Calculated properties

Formula; Symmetry; Theory; Result; experiment
MoO₂Br₂; Cm; r2SCAN+rVV10; volume 23.8 Å³ per atom; -
CuMnSeI; P4/nmm; r2SCAN meta-GGA; formation energy -0.54 eV per atom; -
Th₂Co₁₁Ni₆; R-3m; r2SCAN meta-GGA; formation energy -0.15 eV per atom; -
Y6Pt13Al4; Im-3m; r2SCAN meta-GGA; volume 18.6 Å³ per atom; volume 18.30 Å³/atom (293 K, diffraction)
LiBaSb; P-6m2; HSEsol; formation energy -1.10 eV per atom; -
Pd₃P₂S₈; P-3m1; GGA-PBE; formation energy -0.34 eV per atom; -
CoIrGe₂; Pmn2₁; r2SCAN meta-GGA; "shear modulus 57 GPa; Young's modulus 153 GPa"; -
RuSn; P2₁3; HSE06 hybrid DFT; calculated least direct gap 0.53 eV; -
SrSc₂ThO₆; Pmn2₁; r2SCAN meta-GGA; formation energy -3.78 eV per atom; -
K₄CuO₂Br₂; Ibam; r2SCAN+rVV10; magnetic moment 0.00 μB per atom; -
Ba₂Mg₁₇; R-3m; GGA-PBE; "density 2.25 g/cm³; energy above competing phases -17 meV/atom; cohesive energy 1.61 eV/atom; states at Fermi level 0.55 per eV per atom"; -
Ni₃InH; Pm-3m; r2SCAN meta-GGA; volume 10.4 Å³ per atom; -
NaB₂F₇; C2/c; r2SCAN meta-GGA; "density 2.01 g/cm³; energy above competing phases 0 meV/atom; cohesive energy 5.07 eV/atom"; -
BaAl2TiO6; P1; r2SCAN+U; formation energy -3.27 eV per atom; -
V2SBrCl; P-3m1; r2SCAN+rVV10; volume 20.3 Å³ per atom; -
Ge₂As₂Te₅; P-3m1; r2SCAN with spin-orbit coupling; "spin splitting at the valence edge in r2SCAN 0.000 meV; Rashba coefficient of the valence edge in r2SCAN 0.00 eV Å; spin splitting at the conduction edge in r2SCAN 0.000 meV; Rashba coefficient of the conduction edge in r2SCAN 0.00 eV Å; valley splitting of the valence edge in r2SCAN 0.000 meV"; -
La₃Pt₄In₄; Immm; GGA-PBE; volume 23.8 Å³ per atom; -
FeRuIr; Amm2; r2SCAN meta-GGA; "density 14.53 g/cm³; cohesive energy 6.05 eV/atom; states at Fermi level 0.644 per eV per atom"; -
BaAlSiH; P-3m1; r2SCAN meta-GGA; "density 3.75 g/cm³; energy above competing phases 11 meV/atom; cohesive energy 3.69 eV/atom"; -
1T'''-MoS₂; -; r2SCAN+rVV10; formation energy -0.80 eV per atom; MoS2 (molybdenite, C7, P63/mmc): formation enthalpy -276.1 kJ/mol (298.15 K)
BaIn₂SiS₆; Cc; r2SCAN+rVV10; "density 3.91 g/cm³; cohesive energy 4.22 eV/atom"; -
B2 FeCo; Pm-3m; r2SCAN meta-GGA; "density 8.34 g/cm³; cohesive energy 4.91 eV/atom; states at Fermi level 0.317 per eV per atom"; density 8.23 g/cm³ (wairauite, calculated from X-ray cell)
CaLaCuO₄; I4mm; r2SCAN meta-GGA; "largest atomic moment 0.77 μB; magnetisation 0.00 T; lead of parallel spins over the best other order -152 meV per magnetic atom"; -
Li₉Mn₄Ti₃O₁₆; R3; HSE06 hybrid DFT; band gap by HSE06 1.32 eV; -
GdPt2; P63/mmc; r2SCAN meta-GGA; "density 15.98 g/cm³; cohesive energy 6.21 eV/atom; states at Fermi level 0.50 per eV per atom"; -
Rb2Hg3O4; Ibam; r2SCAN meta-GGA; calculated least direct gap 1.59 eV; -
half-Heusler LuPdSb; -; HSE06 hybrid DFT; magnetic moment 0.00 μB per atom; -
Li₂TiSiO₅; P-1; GGA-PBEsol; magnetic moment 0.00 μB per atom; -
LiCaAuGe; F-43m; GGA-PBE; formation energy -0.52 eV per atom; -
Cs₂Au₂ICl₅; I4mm; r2SCAN+rVV10; "density 5.07 g/cm³; energy above competing phases 27 meV/atom; cohesive energy 2.93 eV/atom"; -
K4Mn2SiAs4; I-42m; r2SCAN+rVV10; "largest atomic moment 4.16 μB; magnetisation 0.00 T; lead of parallel spins over the best other order -84 meV per magnetic atom"; -
Lu5MoBi3; P63/mcm; r2SCAN meta-GGA; formation energy -0.33 eV per atom; -